compound  space group  case  method  remark  result  expt.
Y2Zr2O7  Fd-3m  -  r2SCAN0  without LO-TO splitting  top optical phonon 806 cm-1  -
CdZn(CN2)2  I212121  temperature: 300  Boltzmann equation in r2SCAN+rVV10  -  mean lattice thermal conductivity at 300 K by the Boltzmann equation in r2SCAN 1.95 W/(m K); lattice thermal conductivity in r2SCAN with dispersion forces at 300 K in the worst direction 1.40 W/(m K); ratio of the lattice thermal conductivity in r2SCAN with dispersion forces at 300 K in the best direction to that in the worst 2.1; mean width of the phonons, as a share of their frequency, in r2SCAN with dispersion forces at 300 K 5.4 %; share of the lattice thermal conductivity that is tunnelling between modes at 300 K by the Boltzmann equation in r2SCAN 33.62 %  -
anatase HfO2  I41/amd  -  r2SCAN meta-GGA  -  volume 14 Å³/atom  HfO2 (P21/c): volume = 11.53 Å³/atom (diffraction)
In₅Lu₅Te₈Se₂  No. 166  (0001) facet  r2SCAN meta-GGA  -  surface energy 0.1 J/m2  -
ZrSe₂ (zirconium diselenide)  No. 166  -  r2SCAN+rVV10  -  net moment 0.0 μB/atom  -
monoclinic WO3  P21/c  -  r2SCAN meta-GGA  -  density 7.18 g/cm³; energy above competing phases -48 meV/atom; cohesive energy 6.44 eV/atom  density = 7.2 g/cm³ (monoclinic), cohesive energy = 2439.8 kJ/mol (atomisation enthalpy at 298 K)
HfWRe2N6  Cmcm  (101) surface  r2SCAN meta-GGA  may be polar  surface energy 2.5 J/m2  -
WBSe3  P-3m1  -  HSE06+D3  -  calculated least direct gap 2.25 eV; calculated band gap with spin-orbit coupling 1.39 eV; density 8.20 g/cm³; energy above competing phases 9 meV/atom  -
ScSiTe₃  No. 148  temperature: 900, bands: hse06  Boltzmann transport at a constant relaxation time (r2SCAN's bands fitted to HSE06's, with spin-orbit coupling)  -  Seebeck coefficient without doping at 900 K 93 μV/K  -
Ta₂Gd₂O₅N₂  No. 98  -  r2SCAN meta-GGA  -  volume 13 Å³/atom  -
AlLiSi₂C₃  No. 36  -  r2SCAN meta-GGA  -  energy of formation -0.1 eV/atom  -
Cs4Sr4(AsO3)3(BO3)  R3  temperature: 300  Boltzmann equation in the hybrid HSE06  -  mean lattice thermal conductivity in HSE06 at 300 K 0.51 W/(m K); lattice thermal conductivity in its worst direction at 300 K by the Boltzmann equation in HSE06 0.48 W/(m K); ratio of the best direction's lattice thermal conductivity to the worst's at 300 K by the Boltzmann equation in HSE06 1.08; mean width of the phonons, as a share of their frequency, at 300 K by the Boltzmann equation in HSE06 6.63 %; share of the lattice thermal conductivity that is tunnelling between modes at 300 K by the Boltzmann equation in HSE06 47.45 %  -
AlLiSi₃C₄  No. 31  -  r2SCAN meta-GGA  -  net moment 0.0 μB/atom  -
AuBa₂P  No. 63  -  strained cells' levels (r2SCAN, without spin-orbit coupling)  -  holes' deformation potential 1.5 eV  -
Mo₂Ta  No. 164  (0001) facet  r2SCAN meta-GGA  -  surface energy 3.2 J/m2  -
MgAgAl  Cmcm  -  r2SCAN meta-GGA  -  calculated band gap 0.0 eV  -
Ni₃CaB  No. 221  -  r2SCAN meta-GGA  -  volume 13 Å³/atom  -
CrSiS₃  No. 148  -  r2SCAN+rVV10  -  net moment 0.0 μB/atom  -
Al₁₁Mn₁₃Cu₄Te₃₂  No. 156  -  r2SCAN+rVV10  the magnetic order is undecided  net moment 0.2 μB/atom  -
CoMg  No. 227  double counting: fixed, bands: r2scan, kelvin: 600  r2SCAN+DMFT at 600 K with a fixed double counting, paramagnetic, with an assumed rate for phonons  with mostly assumed scattering  resistivity at 600 K by DMFT 97 μΩ cm  -
CuPd₃H₄  No. 55  (201) facet  r2SCAN meta-GGA  -  surface energy 0.6 J/m2  -
Sb₂S₅ (antimony(V) sulfide)  No. 4  -  r2SCAN+rVV10  -  density 3.53 g/cm³; energy above competing phases 74 meV/atom; cohesive energy 3.15 eV/atom  Sb2S5 (amorphous): density = 4.12 g/cm³
Zr₂GeN₄  No. 227  -  r2SCAN meta-GGA  -  energy of formation -1.1 eV/atom  -
Ra2CuO3  Cmcm  -  r2SCAN+U  -  largest atomic moment 0.53 μB; magnetisation 0.00 T; lead of parallel spins over the best other order -84 meV per magnetic atom  -